First-principles data

Q: What does MACE-MPA-0 (machine-learned potential) give for IrPd3Cu4 (P4/mmm) (remark: without LO-TO splitting)?
A: The ω$_{max}$(Γ) is 210 cm⁻¹.

Q: What does r2SCAN+D3(BJ) give for GaTe (R3m) (on the lattice of GaSe)?
A: The calculated direct band gap is 2.430 eV.
In experiments on GaTe (P63/mmc), the smallest direct gap is 1.45 eV (film, optical transmission).

Q: What does LDA (VWN) give for Y$_2$In$_2$GaN$_5$ (R$\bar{3}$m)?
A: The m$_h$* (harmonic average over directions) is 0.660 m0.

Q: What does HSE06 give for L12 Ni$_3$Ge (Pm$\bar{3}$m) (-0.8% [111] uniaxial strain)?
A: The cell volume per atom is 10.9 Å³/atom.

Q: What does r2SCAN give for Lu2TeS (R3m)?
A: The density ρ is 9.198 g/cm^3, the average nearest-neighbor distance ⟨d$_{NN}$⟩ is 2.755 angstrom, the cell parameter a is 3.913 angstrom, the cell length c is 20.81 angstrom and the average Lu-site bond length (3 nearest neighbors) is 2.676 angstrom.

Q: What does SG4 give for SnGe2Si5 (P-42m) (-1% uniaxial strain along [001])?
A: The calculated E$_{gap}$ is 0.00 eV.

Task: estimate the PBEsol result for Ta$_3$Mn$_3$Ir$_3$Al$_2$Tl (Imm2) (biaxially strained by -1.5% in the (001) plane).
Answer: cell volume per atom 14.2 Å³/atom

Q: What does HSE06 give for IrSbP (P2$_1$/c)?
A: The cell volume per atom is 18.3 Å³/atom.

Q: What does r2SCAN give for Ca4TeSe3 (R-3m)?
A: The static k value is 11.4.

Q: What does DD-r2SCANH give for Ca$_6$ZrSe$_8$ (Fm$\bar{3}$m) ((001)-plane biaxial strain: -2.25%, cell clamped out of plane)?
A: The calculated E$_{gap}$ is 3.01 eV.

Q: What does PBEsol give for MgGa$_2$GeN$_4$ (I$\bar{4}$2m)?
A: The C$_{13}$ is 141.8 GPa, the C$_{33}$ is 227.1 GPa, the C$_{44}$ is 141.0 GPa, the Poisson's ratio ν$_H$ in the Hill approximation is 0.272, the polycrystalline longitudinal elastic wave velocity v$_l$ is 7.515 km/s and the aggregate shear-wave velocity V$_S$ is 4.206 km/s.

Q: What does PBEsol give for LiSrSb (P6$_3$/mmc)?
A: The formation enthalpy is -0.96 eV per atom.